Computed values

Crystal; Space group; System; Theory; Remark; Calculated minimum direct energy gap [eV]; measured
hafnium silicate; I-4m2; -; HSE06; -; 5.628; -
ordered MoSe1.5Te0.5; P3m1; -1.5% biaxial strain in the (0001) plane; HSE06@PBE; -; 1.705; MoSe1.5Te0.5 (alloy, P63/mmc): optical gap = 1.42 eV (1 layer, photoluminescence peak)
Al3P2As; Imm2; +2.4% biaxial strain in the (001) plane, other dimensions held; HSE06@PBE; -; 2.349; -
selenium; P3_121; -2.4% biaxial strain in the (0001) plane, other dimensions held; PBE+D3; -; 0.479; unstrained Se (P3221): smallest direct gap = 1.95 eV (at an unstated temperature)
BiCdBaF; P4/nmm; -; LDA; doubtful: the gap is so narrow that the bands may be crossed or inverted; 0.082; -
sodium hydrosulfide; Pbcm; -; PBE+D3(BJ); -; 3.191; -
Cs2TlBiBr6; Fm-3m; -2.25% biaxial strain in the (001) plane; HSE06@PBE; -; 1.921; -
aluminum tantalate; C2/m; -1.5% uniaxial strain along [010]; r2SCAN; -; 4.970; -
Li4RbCsCl6; C2/m; -; PBE; -; 5.185; -
silica; P3_121; at 9 GPa; GW (G0W0 from PBE); -; 9.482; SiO2 (P42/mnm) at ambient pressure: optical gap = 8.75 eV (single crystal, 290 K, optical absorption threshold)
CdI2-type hafnium diselenide; -; -; GW (G0W0 from PBE); -; 2.211; smallest direct gap = 2.02 eV (1T, reflectivity)
Al3As2Sb; I-4m2; -; B3LYP; -; 2.440; -
NbTaSe5; Pmm2; -; HSE06@PBE; -; 1.601; -
Ba2ZrTiO6; P4/mmm; -0.8% uniaxial strain along [001]; PBE; -; 2.348; -
Ti3SiO8; C2/m; +2% biaxial strain in the (001) plane; r2SCAN; -; 1.865; -
Cu2Li2NCl; Immm; +1.5% biaxial strain in the (010) plane, other dimensions held; PBE0; -; 3.466; -